First-principles data

According to PBE+D3(BJ), In_Ga (site 1 of 4) in Ga4TeSe2S (P3m1, #156) (sublattice concentration 1/16) has a substitution energy of 0.44 eV.
At the r²SCAN+rVV10 level, Y2TiNiO6 (P21/c) (remark: doubtful) shows a hole effective mass (harmonic mean over directions) of 1.200 mₑ.
According to r2SCAN, the rh-indium(III) oxide(0001) surface (slab thickness = 9.8 Å) has a CBM depth below vacuum of 4.62 eV. Measurements on In2O3 (Ia-3) find an electron affinity of 4.3 eV.
At the r2SCAN level, ThAg2 (P6/mmm) shows a Fermi velocity averaged over the Fermi surface of 4.557 10⁵ m/s.
According to HSE06+D4, InGaN2 (R3m, #160) has a computed bandgap of 1.27 eV. When In0.5Ga0.5N (alloy, wurtzite, P63mc) is measured, the band gap is 1.75 eV (film, 295 K, optical absorption).
At the PBEsol level, the (010) surface of monoclinic HfO2 (P21/c) (5.2 Å film) shows an E_vac − E_VBM of 3.86 eV.
At the PET-OMat-S (machine-learned potential) level, IrCo2 (C2/c) shows an atomic volume of 12.1 Å³/atom.
According to PBEsol, the (10-10) surface of Re2N (P63/mmc) (7.4 Å film) has a density of states within about 0.2 eV of the Fermi energy of 0.648 states/eV per atom.
According to LDA, the (11-20) surface of In2CS (R3m) (11.5 Å film) has an E_vac − E_VBM of 5.05 eV.
According to EAM (force field), FeCoNi (Imm2, #44) has a bulk modulus K of 155 GPa. Experimentally, FeCoNi (alloy, Fm-3m) has a bulk modulus of 177 GPa (from single-crystal sound velocities).
According to r2SCAN, Li4AlGa3O8 (P1, #1) has an average electron effective mass of 0.44 mₑ.
According to PBEsol, neutral V_Zn (site 1 of 2) in CdZn2O3 (P63mc, #186) (48-site supercell, all Δμ = 0 relative to the elemental phases) has an E_form of 5.38 eV.